Simulation summary

In the lab, Ni2SiO4 (Pnma) shows an ordered moment of 2.08 μB (for Ni, 2 K, neutron powder diffraction). dinickel orthosilicate spinel (opposite spins on successive (001) layers) was studied in rSCAN, where its maximum atom-resolved spin moment equals 1.671 μ_B.
In the lab, unstrained Ti6BSi2 (P-62m) shows a volume of 14.86 Å³/atom (diffraction). hexagonal Ti$_6$BSi$_2$ (P$\bar{6}$2m) (-0.8% isotropic strain within the (0001) plane) was studied in GGA-PBE, where its mean atomic volume equals 14.6 Å^3/atom.
ZnSiN2 (P3m1) was studied in PBE+D3(BJ), where its lowest q = 0 optical phonon frequency ν$_{opt}$ (minus sign if imaginary) equals 161.5 cm⁻¹.
tetragonal LaBiTi$_2$O$_6$ (lanthanum bismuth titanium oxide) (P4/mmm) was studied in GGA-PBE, where its density of states within about 0.2 eV of the Fermi energy equals 0.628 states/eV per atom, its spin polarization P close to the Fermi level equals 5.37 % and its maximum atom-resolved spin moment equals 0.156 μ_B.
When PbHfO3 (perovskite, Pbam) is measured, the band gap is 3.4 eV (optical measurement). Within AM05, cubic lead hafnium oxide (Pm$\bar{3}$m) (starting from the Pm-3m structure) is found to have a computed smallest direct gap of 2.429 eV.
trigonal Cd$_2$ZnCl$_6$ (cadmium zinc chloride) (P$\bar{3}$m1) was studied in GLLB-SC, where its computed band gap equals 6.11 eV.
Experimentally, TiZrO4 (alloy, Pbcn) has a band gap of 3.65 eV (diffuse reflectance at room temperature). Within PW91, TiZrO4 (Cmmm) is found to have a computed smallest direct gap of 2.152 eV.
tetragonal intermetallic IrAl$_2$ (P4/mmm) (under uniaxial strain of +1.5% in the [110] direction) was studied in GGA-PBEsol (remark: without LO-TO splitting), where its maximum zone-center phonon frequency (no LO-TO splitting) equals 382 cm⁻¹.
Within PBE+D3(BJ), hexagonal ordered GaTe$_{0.5}$Se$_{0.5}$ (P$\bar{6}$m2) is found to have a G$_{Hill}$ of 17.78 GPa, a polycrystalline Young's modulus (Hill) of 44.38 GPa, a C11 of 80.71 GPa, a C12 of 21.22 GPa and a C13 of 10.91 GPa.
monoclinic HfTiNb$_2$N$_4$ (hafnium titanium niobium nitride) (P2/m) was studied in PET-OMat-S (machine-learned potential), where its E$_f$ equals -1.38 eV atom⁻¹.
Within GGA-PBEsol, monoclinic SnSSe (Cc) is found to have a mean atomic volume of 28.9 Å^3/atom.
orthorhombic GeSi$_2$O$_6$ (C222) (under uniaxial strain of +1% in the [010] direction) was studied in rigid-ion Morse (force field), where its mean atomic volume equals 14.9 Å^3/atom.